First-principles data

Compound  Symmetry  measured  Method  Result
SrGa2S4  Cccm  SrGa2S4 (orthorhombic, Fddd): band gap = 4.4 eV  HSE  calculated band gap 3.86 eV
Mn<sub>8</sub>Si<sub>2</sub>B<sub>3</sub>  Pmmn, no. 59  -  r²SCAN  enthalpy of formation -0.32 eV atom⁻¹
quadruple perovskite YCu<sub>3</sub>Mn<sub>4</sub>O<sub>12</sub>  -  -  r²SCAN+U  enthalpy of formation -1.86 eV atom⁻¹
SrP  P-62m, no. 189  volume = 28.14 Å³/atom (diffraction)  r²SCAN  volume 28.5 Å3/atom